| Crystal | Symmetry | Case | measured | Theory | Remark | Result |
|---|---|---|---|---|---|---|
| wurtzite boron phosphide | - | - | BP (cubic, F-43m): bulk modulus = 165 GPa | DFT (LDA) | - | bulk elastic modulus 177 GPa |
| BaCdOS | R3m, no. 160 | - | - | DFT-PBE | without LO-TO splitting | ω_max(Γ) 287 cm^-1 |
| Hf5ZrN6 | P2/m, no. 10 | (001)-plane biaxial strain: +1% | - | DFT-PBEsol | - | average volume per atom 11.5 Å^3/atom |
| ordered Ga0.4Al0.6Sb0.4As0.6 | Cm, no. 8 | - | - | DFT-PBE | - | computed VBM–CBM gap 0.45 eV |
| AgCu3InBi | P-6m2, no. 187 | - | - | PET-OMat-S (machine-learned potential) | - | lowest ω_opt(Γ) (< 0 if imaginary) -51.28 cm^-1 |
| wurtzite indium phosphide | - | - | - | DFT-PBE | - | lowest ω_opt(Γ) (< 0 if imaginary) 53.56 cm^-1 |
| NaMnVF6 | P42nm, no. 102 | - | - | DFT (r2SCAN) | - | density of states within about 0.4 eV of the Fermi energy 0.360 states/eV per atom; spin polarization ratio near the Fermi energy 100 %; maximum spin magnetic moment on a single atom 4.602 μB |
| 10H-zinc sulfide | - | under 3 GPa pressure | ZnS (zincblende, F-43m) at ambient pressure: band gap = 3.85 eV (19 K, measured value quoted from literature) | DFT-PBE | - | computed VBM–CBM gap 2.20 eV |
| YBiO4 | I41/amd, no. 141 | - | - | DFT-PBE | doubtful | static dielectric constant κ 17.5 |
| YGaAl4N6 | Cm, no. 8 | (001)-plane biaxial strain: +1% | - | DFT-PBE | - | energy relative to the unstrained structure 2.360 meV/atom; avg. in-plane stress (+ = tension) 3.192 GPa |
| TiSn2S3Se3 | - | sheet, -0.5% uniaxial strain along a shortest lattice vector | - | WC | doubtful | work function Φ 5.93 eV |
| SrZrO3 (strontium zirconate) | Cmcm, no. 63 | - | - | DFT-PBEsol | - | distance from strontium to the furthest atom in its first coordination sphere 3.129 Å |